Simulation summary

Q: What does GGA-PBE give for Al3P2As in Cc (remark: doubtful)?
A: The me* is 0.33 m_e.

Task: estimate the PBE+D3(BJ) result for TiMoS4 in Pm.
Answer: volume 17.3 Å³/atom

Task: estimate the PBE+D3(BJ) result for MoReTe4 in Cm (-1.5% [010] uniaxial strain, lateral dimensions fixed).
Answer: average nearest-neighbor distance ⟨dNN⟩ 2.688 angstrom, min. Re–1NN distance 2.654 angstrom and first-shell Re bond distance (max.) 3.338 angstrom

Task: estimate the GGA-PBE result for SrTiO3 in Amm2 (uniaxial [001] strain of +3%).
Answer: volume 12.6 Å³/atom
Measurements on unstrained SrTiO3 (Pm-3m) find a volume of 11.91 Å³/atom (diffraction).

Q: What does PW91 give for NaMoSO in R3m (+2% (0001) biaxial strain)?
A: The average DOS within approximately ±0.2 eV of the Fermi level is 0.456 states/eV per atom and the average band velocity magnitude at EF is 4.265 10⁵ m/s.

Task: estimate the MACE-MPA-0 (machine-learned potential) result for ZrNbN2 in P-6m2 (-0.5% (0001) biaxial strain).
Answer: volume 11.3 Å³/atom

Q: What does PET-MAD-S 1.6 (machine-learned potential) give for CaMgH4 in P4/mmm (remark: without LO-TO splitting)?
A: The top zone-centre optical mode is 1211 cm⁻¹.

Task: estimate the r²SCAN result for B19 MoIr in Pmma (uniaxial [010] strain of -2%).
Answer: first-shell Mo bond distance (max.) 2.793 angstrom and average strain perpendicular to the loading direction 0.413 %